| Crystal | Space group | Case | expt. | Functional | Remark | Result |
|---|---|---|---|---|---|---|
| GeTiO4 | P-3m1 | P-3m1 atomic arrangement with 62% mixed pairs | - | SevenNet-0 (machine-learned potential) | - | ΔHf -2.33 eV/atom |
| YSc2N3 | P-3m1 | - | - | GGA-PBE | - | ΔHf -1.78 eV/atom |
| PtPdSi | F-43m | at the lattice parameters of PtNiSi | - | WC | - | density of states within about 0.2 eV of the Fermi energy 0.425 states/eV per atom; ⟨vF⟩ 6.626 10⁵ m/s |
| Sc2Tl | P63/mmc | - | - | AM05 | - | ΔHf -0.32 eV/atom |
| NiCu2Al3 | Fmm2 | - | - | GGA-PBEsol | - | density of states within about 0.2 eV of the Fermi energy 0.432 states/eV per atom |
| Sn2Mg3As2O2 | I4/mmm | - | - | r²SCAN | - | ΔHf -0.98 eV/atom |
| LaBiAl2O6 | I-42m | - | - | MACE-MPA-0 (machine-learned potential) | without LO-TO splitting | highest Γ-point phonon frequency 711 cm⁻¹ |
| CoCu5Sn6 | P-3m1 | +2% strain applied along the [1-100] axis | - | GGA-PBE | - | volume per atom 19.0 Å³ per atom |
| MgZn5O6 | R3 | - | - | rigid-ion Morse (force field) | without LO-TO splitting | highest Γ-point phonon frequency 653 cm⁻¹ |
| FeSi-type ruthenium monosilicide | - | - | - | PET-OMat-S (machine-learned potential) | - | volume per atom 13.3 Å³ per atom |
| Ni3InSn | Pnma | - | - | GGA-PBE | - | net spin moment 0.00 μB per atom |
| FeNi | Pm-3m | - | Fe0.5Ni0.5 (alloy, Fm-3m): saturation moment per atom 1.69 μB (experimental value quoted from Swartzendruber et al.) | r²SCAN | - | net spin moment 1.91 μB per atom |